HfZrSi2O8 (I-4m2) by RPBE+U => volume 11.3 Å³/atom
Ge5Si7 (Cm), +1% equibiaxial strain in (001) by PBEsol => volume 21.5 Å³/atom
GeSiO4 (C2), pressure: 3 GPa by LDA => volume 13.4 Å³/atom
Li4NbO4 (I4/m), +3% equibiaxial strain in (001) by PBEsol => volume 10.9 Å³/atom
LaPt3Ga2 (P6/mmm), +3% equibiaxial strain in (0001) by MACE-MPA-0 (machine-learned potential) => volume 19.3 Å³/atom
CrHfCN (Cm) by PBE => volume 10.7 Å³/atom
GaAlO3 (R32) by PBE => volume 9.4 Å³/atom
GaAlP2 (Cm) by GFN1-xTB (tight binding) => volume 21.9 Å³/atom
BSb (Fmm2) by rev-vdW-DF2 => volume 22.9 Å³/atom
PbSrHfTiO6 (F-43m) by MACE-MPA-0 (machine-learned potential) => volume 13.3 Å³/atom
Ni2In-type Co2Ge, pressure: 8 GPa by PBE => volume 11.1 Å³/atom
Cs2PbGeI6 (P4/mmm), pressure: 3 GPa by PET-OMAD-S (machine-learned potential) => volume 39.2 Å³/atom
Na2NiAlF7 (Imma) by SevenNet-0 (machine-learned potential) => volume 12.2 Å³/atom
HfTa4W2C7 (R3m) by PET-OMat-S (machine-learned potential) => volume 11.2 Å³/atom
La2YLuO6 (P21/c), +3% equibiaxial strain in (001) by MACE-MPA-0 (machine-learned potential) => volume 15.5 Å³/atom
Gd2CuO4 (I4/mmm), -0.5% uniaxial strain along [001] by PBE => volume 13.0 Å³/atom; vs observed: unstrained Gd2CuO4 (I4/mmm): volume = 12.85 Å³/atom (diffraction)
HfW (Cmmm) by PBEsol => volume 17.8 Å³/atom
HgZnTe2 (P-4m2) by PBEsol+U => volume 30.9 Å³/atom
TiMo2SnS8 (C2/m), uniaxially strained by +0.75% along [100] by MACE-MPA-0 (machine-learned potential) => volume 20.7 Å³/atom
δ3-MoN, +2% equibiaxial strain in (0001) by LDA => volume 10.0 Å³/atom; vs observed: unstrained MoN (P63mc): volume = 10.01 Å³/atom (diffraction)
WMo3S5Se3 (Pm) by PBE+D3(BJ) => volume 18.3 Å³/atom
SmCo2Al3 (P6/mmm), +1% equibiaxial strain in (0001) by PBEsol => volume 16.0 Å³/atom
Ba2HfZrO6 (P4/mmm), pressure: 1.5 GPa by PET-OMat-S+D3(BJ) (machine-learned potential) => volume 14.6 Å³/atom
ReSnS2Se2 (P3m1), at 1.5 GPa by LDA => volume 19.9 Å³/atom